DFT results

* rock-salt KBr (Fm-3m): BEEF-vdW bulk modulus B_0 14 GPa; vs measured: bulk modulus = 14.8 GPa
* marcasite-type OsP2, on the r2SCAN structure: QSGW computed minimum vertical gap between the valence and conduction bands 1.74 eV
* tetragonal CeC2 (I4/mmm): LAK site-resolved spin magnetic moment of Ce 0.92 μB; vs measured: ordered moment = 1.74 μB (for Ce, 5 K, neutron powder diffraction)
* Ni2ZrAl (Fm-3m): DFT-PBE total magnetic moment per atom 0.00 μB/atom
* cubic NiSe2: HSE06+D3 (remark: D3 may have made this false) site-resolved spin magnetic moment of Ni 1.43 μB
* Pt5Se4 (P21/c): r2SCAN+D4 E_form -0.38 eV per atom; vs measured: formation enthalpy = -63.4 kcal/mol (298 K)
* CaFe4Sb12 skutterudite: optB86b-vdW site-resolved spin magnetic moment of Fe 0.57 μB
* BaSO4 (Pnma): DFT-r2SCAN (remark: of the electrons alone, at long wavelengths) RI 1.65, optical birefringence 0.0147; vs measured: refractive index = 1.648 (baryte, at 589.3 nm), size of the birefringence = 0.012 (baryte, single crystal, at 589 nm)